compound, space group, system, method, remark, result, measured
InGaPAs, "Pmm2, no. 25", -, HSE, -, calculated E_g (direct) 1.113 eV, -
LaAu₂GeSi, "I4mm, no. 107", -, GGA-PBEsol, -, density of states N(E) averaged over approximately E_F ± 0.2 eV 0.275 states/eV per atom; VRH shear modulus G 49.89 GPa; Young's modulus E in the Hill approximation 130.4 GPa; single-crystal elastic constant C11 179.2 GPa; single-crystal elastic constant C12 54.58 GPa; single-crystal elastic constant C13 93.26 GPa, -
KInO2, P63/mmc, -1% biaxial strain in the (11-20) plane, r2SCAN+D4, without LO-TO splitting, highest Γ-point phonon frequency 525 cm⁻¹, -
HfGe₃S₂Se₆, "Pm, no. 6", -, r2SCAN+D3(BJ), -, lowest ω_opt(Γ) (< 0 if imaginary) 20.02 cm⁻¹, -
TiTaNbC₃, "P3̄m1, no. 164", -, GGA-PBEsol, -, single-crystal elastic constant C33 555.4 GPa; single-crystal elastic constant C44 244.2 GPa; Poisson's ratio ν_H in the Hill approximation 0.208; polycrystalline longitudinal elastic wave velocity v_l 8.069 km s⁻¹; shear sound speed (polycrystalline) 4.901 km s⁻¹; Debye characteristic temperature from elastic data 733.0 K, -
WNi8, I4/mmm, -, GGA-PBEsol, -, average volume per atom 10.9 A^3/atom, -
B3N2P, Imm2, -, SOGGA11, -, incompressibility 284 GPa, -
wurtzite GaAs, P63mc, -1% biaxial strain in the (11-20) plane, LDA, -, average volume per atom 22.0 A^3/atom, unstrained GaAs (F-43m): volume 22.59 Å³/atom (diffraction)
Ga₂Al₄N₃As₃, "P3m1, no. 156", -, PET-MAD-S 1.6 (machine-learned potential), without LO-TO splitting, highest Γ-point phonon frequency 749 cm⁻¹, -
Nb₂VZn, "P4/mmm, no. 123", -, r2SCAN+rVV10, -, density of states N(E) averaged over approximately E_F ± 0.2 eV 0.829 states/eV per atom; mean Fermi velocity ⟨v_F⟩ 3.374 10⁵ m/s, -
RhPt2Zn3, P4/mmm, -, MACE-MPA-0 (machine-learned potential), -, average volume per atom 14.3 A^3/atom, -
LuNbO₄, "P2/c, no. 13", -, r2SCAN+D3(BJ), -, frequency of the highest optical mode at Γ in the computed cell 810.3 cm⁻¹, -
YNbO4, P2/c, "+2.4% uniaxial strain along [100], other dimensions held", GGA-PBEsol, -, lowest ω_opt(Γ) (< 0 if imaginary) 137.4 cm⁻¹, -
CuPtAgAl, F-43m, -, HSE, -, lowest ω_opt(Γ) (< 0 if imaginary) 115.5 cm⁻¹, -
Zr₄Te₃Se, "I4mm, no. 107", -, HSE06+D3(BJ), -, density of states N(E) averaged over approximately E_F ± 0.4 eV 0.405 states/eV per atom; frequency of the highest optical mode at Γ in the computed cell 238.9 cm⁻¹; ZrTe–ZrSe mixing energy (P4/nmm endmembers as reference) 20.92 meV per atom, -
Cs₂CaTe₂, "Ibam, no. 72", -, r²SCAN, without LO-TO splitting, highest Γ-point phonon frequency 238 cm⁻¹, -